* gallium phosphate in I$\bar{4}$, No. 82: r2SCAN calculated least direct gap 5.80 eV [experiment: GaPO4 (P3121): band gap 7.1 eV]
* CaY$_{2}$Ge$_{4}$O$_{12}$ in Cmme, No. 67: HSE06 calculated least direct gap 5.23 eV
* Na2MnSnS4 in C2: HSE06 calculated least direct gap 2.47 eV [experiment: NaSn0.5Mn0.5S2 (alloy, trigonal, R-3m): band gap 0.7 eV]
* Cd3ZnS4 in Pmn21: HSE06 calculated least direct gap 2.44 eV
* Mn2GeO4 in Fd-3m: r2SCAN+U calculated least direct gap 1.52 eV
* PbCu$_{2}$O$_{2}$ in C2/c, No. 15: r2SCANh calculated least direct gap 1.67 eV, density 8.08 g/cm³, energy above competing phases 7 meV/atom [experiment: band gap 1.7 eV (powder, optical measurement)]
* CdMnAl$_{4}$Se$_{8}$ in P$\bar{4}$, No. 81: HSE06 calculated least direct gap 3.25 eV, calculated band gap with spin-orbit coupling 3.15 eV
* Ag$_{2}$ZnSnTe$_{3}$Se in Cm, No. 8: HSE06 calculated least direct gap 0.39 eV
* beta-calcium metasilicate in P$\bar{1}$, No. 2: r2SCANh calculated least direct gap 6.62 eV, density 2.93 g/cm³, energy above competing phases -28 meV/atom [experiment: density 2.9 g/cm³ (wollastonite, specific gravity)]
* CdAlSbTe in R3m: HSE06 calculated least direct gap 1.75 eV
* Ba$_{2}$NdAlO$_{5}$ in P2$_{1}$, No. 4: HSE06 (remark: 4f levels left out) calculated least direct gap 5.39 eV
* BaCu$_{2}$GeS$_{4}$ in P3$_{1}$21, No. 152: HSE06 calculated least direct gap 2.49 eV, density 4.40 g/cm³, energy above competing phases -27 meV/atom [experiment: band gap 2.47 eV (powder); BaCu2GeS4 (trigonal): density 4.43 g/cm³ (from lattice parameters, X-ray)]
* bcc SF6 in Im-3m: HSE06 calculated least direct gap 8.58 eV
* AuAsS in P2$_{1}$/m, No. 11: HSE06 calculated least direct gap 0.75 eV
* MgSb2O6 in P-31m: HSE06 calculated least direct gap 4.47 eV, density 5.75 g/cm³, energy above competing phases 66 meV/atom [experiment: MgSb2O6 (P42/mnm): optical gap 4.3 eV (powder, optical); MgSb2O6 (byströmite, P42/mnm): density 5.99 g/cm³ (calculated from X-ray cell)]
* MgZn3Se4 in I-42m: HSE06 calculated least direct gap 2.68 eV
* pyrochlore calcium pyroniobate: HSE06 calculated least direct gap 3.05 eV, density 4.45 g/cm³, energy above competing phases 39 meV/atom [experiment: Ca2Nb2O7 (P21): density 4.39 g/cm³]
* molybdenum trioxide-II in P2$_{1}$/m, No. 11: HSE06 calculated least direct gap 4.26 eV [experiment: MoO3 (orthorhombic alpha-MoO3, Pnma): smallest direct gap 3.2 eV (nanostructure, diffuse reflectance spectroscopy)]
* gadolinium hafnate in Fd$\bar{3}$m, No. 227: HSE06 calculated least direct gap 5.04 eV, calculated band gap with spin-orbit coupling 4.97 eV
* MgZnS$_{2}$ in P$\bar{4}$m2, No. 115: HSE06 calculated least direct gap 3.81 eV
* CuGeAsS in Pmn2$_{1}$, No. 31: HSE06 calculated least direct gap 0.99 eV
* GaAlAsP in R3m: HSE06 calculated least direct gap 2.18 eV
* Ba$_{3}$In$_{2}$O$_{5}$F$_{2}$ in I4/mmm, No. 139: HSE06 calculated least direct gap 4.30 eV, calculated band gap with spin-orbit coupling 3.22 eV
* K3Al2(PO4)3 in Pna21: HSE06 calculated least direct gap 6.39 eV